First-principles data

Bi3AsTe3(101) (space group P21/m, monoclinic) was studied in r2SCAN+rVV10, where its valence band maximum below the vacuum level equals 4.86 eV.

Within HSE06 hybrid DFT, NaErP2S6 (space group P-31c, trigonal) (remark: 4f levels left out) is found to have a calculated minimum direct band gap of 3.67 eV and a calculated fundamental gap including spin–orbit effects of 3.60 eV.

CaRhSn2 (space group Cmcm, orthorhombic) was studied in r2SCAN meta-GGA, where its V/N equals 22.2 Å³ per atom.

Within r2SCAN+U, the neutral O vacancy in nickel ultraphosphate (space group P-1, triclinic) is found to have a net magnetic moment of the vacancy supercell relative to the pristine supercell of 0.00 μB.

Within r2SCAN meta-GGA, osmium diselenide (space group Pa-3, cubic) is found to have a ρ_calc of 10.84 g cm⁻³, an energy relative to the most stable decomposition products of -108 meV/atom, a cohesive energy (E_coh) of 4.66 eV atom⁻¹ and a D(E_F) of 0.02 per eV per atom. As measured, it has a cohesive energy of 4.42 eV per atom (heats of formation).

LiCd2InS4 (space group Pmn21, orthorhombic) (elements: metals) was studied in r2SCAN meta-GGA, where its minimum swap energy ΔE_swap over pairs of unlike atoms equals 0.26 eV.

LiAu2Si(101) (space group Pnma, orthorhombic) was studied in r2SCAN meta-GGA, where its surface formation energy equals 0.71 J m⁻².

Within GGA-PBEsol, RuZn15Sn16Sb32 (space group P-4, tetragonal) is found to have a K_0 of 47 GPa.

Mn6Fe7(110) (space group P-1, triclinic) was studied in r2SCAN meta-GGA, where its E_vac − E_F equals 3.82 eV.

Within r2SCAN+rVV10, YMoC2 (space group Pnma) (remark: with most of the surface rearranged) is found to have an elongation of the crystal's equilibrium form of 1.02, a flatness of the Wulff construction of 1.03, an area fraction of the dominant facet family in the Wulff shape of 55 %, a ⟨γ⟩_Wulff of 2.004 J m⁻², a 5 nm particle formation energy of -0.178 eV atom⁻¹ and a Wulff shape sphericity Ψ of 0.93.

Bi15Sc16TaS48 (space group R3) was studied in HSEsol, where its formation energy from the elements equals -1.25 eV atom⁻¹.

Within r2SCAN+D4, anti-CdCl2-type yttrium hypocarbide(10-17) is found to have an E_vac − E_F of 2.86 eV. In the lab, Y2C (R-3m) shows a work function of 2.9 eV (polycrystal, photoelectron spectroscopy).

Mg on the In site in wurtzite indium(III) phosphide was studied in a hydrogen-like model (on r2SCAN's band mass) (remark: a hydrogen-like estimate), where its acceptor ionization energy equals 0.06 eV and its deepest defect energy level (above the VBM or below the CBM, whichever is closer) equals 0.06 eV.

Within r2SCAN meta-GGA, R-niobia (space group C2/m, monoclinic) is found to have a calculated minimum direct band gap of 3.35 eV. As measured, Nb2O5 (orthorhombic, Pbam) has a band gap of 3.5 eV.

Interstitial C in Nb14S5 (space group Pnma, orthorhombic) was studied in r2SCAN meta-GGA, where its binding energy for single-C insertion equals 0.90 eV, its ΔV_rel(C_i) equals 6.2 Å³ and its change in total magnetic moment of the cell on adding one C atom equals 0.00 μB.

Hf2TcGa2 (space group Pbam, orthorhombic) was studied in r2SCAN meta-GGA, where its V/N equals 17.2 Å³ per atom.